Simulation summary

| formula | symmetry | method | remark | polycrystalline longitudinal sound velocity [km s⁻¹] | polycrystalline transverse sound velocity [km s⁻¹] | Θ_D (elastic) [K] | expt. |
|---|---|---|---|---|---|---|---|
| RhCoAl2 | P4/mmm | DFT (PBE) | - | 6.797 | 3.883 | 552.2 | - |
| cubic Cr2MgSe4 | Fd-3m, cubic | MACE-MPA-0 (machine-learned potential) | - | 4.396 | 2.034 | 242.1 | - |
| GaSb-I | - | DFT (PBE) | doubtful: the k-mesh, or the interpolation on it, may be too coarse | 3.757 | 2.023 | 215.8 | longitudinal speed of sound = 4.26 km/s (298 K), transverse speed of sound = 2.52 km/s, Debye temperature = 265 K |
| cuprite (Cu2O) | - | MACE-MPA-0 (machine-learned potential) | - | 4.589 | 1.196 | 172.1 | longitudinal speed of sound = 4.5 km/s (single crystal), Debye temperature = 181 K (from elastic constants) |